Calculated properties

At the PET-OMAD-S (machine-learned potential) level, cubic GaAuScY (P-43m, #215) (+0.8% biaxial strain in the (001) plane) shows a volume of 20.5 Å³/atom.
According to DFT-PBEsol, rhombohedral Sb3Ga2PAs4 (R3m, #160) (remark: doubtful: the cells may differ in a second way, such as a distortion that only some of them made, so their differences needn't come from the stated change) has a volume of 23.7 Å³/atom.
At the DFT-PBEsol level, tetragonal Al2CH2 (I-4m2, #119) shows a volume of 12.7 Å³/atom.
According to rev-vdW-DF2, monoclinic Pd2Se3S (P2_1, #4) has a volume of 20.6 Å³/atom.
According to DFT-PBEsol, AgTa2Sb3 (P-4m2) has a volume of 20.3 Å³/atom.
According to DFT-PBE, rhombohedral MgGaInO4 (R3m, #160) (+1% uniaxial strain along [0001]) has a volume of 12.4 Å³/atom.
At the LAK level, tetragonal Al2YLaO6 (P4/mmm, #123) shows a volume of 10.6 Å³/atom.
According to DFT-PBE, orthorhombic CoRhAs (Pnma, #62) (+1.2% uniaxial strain along [010]) has a volume of 13.2 Å³/atom. Experiment gives unstrained CoRhAs (Pnma) a volume of 12.99 Å³/atom (diffraction).
At the DFT-PBEsol level, WC-type VN shows a volume of 8.4 Å³/atom. Experiment gives VN (Fm-3m) a volume of 8.82 Å³/atom (293 K, diffraction).
At the DFT-r2SCAN level, orthorhombic ScLa3 (Imm2, #44) (+2.4% uniaxial strain along [010]) shows a volume of 34.7 Å³/atom.
At the DFT-PBEsol level, orthorhombic Ba5P4 (Pnma, #62) (-0.8% uniaxial strain along [001]) shows a volume of 31.5 Å³/atom. As measured, unstrained Ba5P4 (Pnma) has a volume of 32.10 Å³/atom (diffraction).
At the PET-OMat-S (machine-learned potential) level, monoclinic NiPt3GeSi3 (Pm, #6) (at 8 GPa) shows a volume of 14.3 Å³/atom.
At the DFT-PBEsol level, InAl2BN4 (Cm) shows a volume of 10.3 Å³/atom.
According to PET-OMAD-S (machine-learned potential), chalcopyrite InCuSe2 (I-42d, #122) has a volume of 24.1 Å³/atom. Measurements on InCuSe2 (I-42d) find a volume of 24.26 Å³/atom (diffraction).
At the DFT-r2SCAN level, La2ZnTiO6 (Fm-3m) shows a volume of 12.1 Å³/atom. When La2ZnTiO6 (P21/c) is measured, the volume is 12.33 Å³/atom (diffraction).
According to PET-OMat-S (machine-learned potential), Sn2STe (C2/m) has a volume of 28.8 Å³/atom.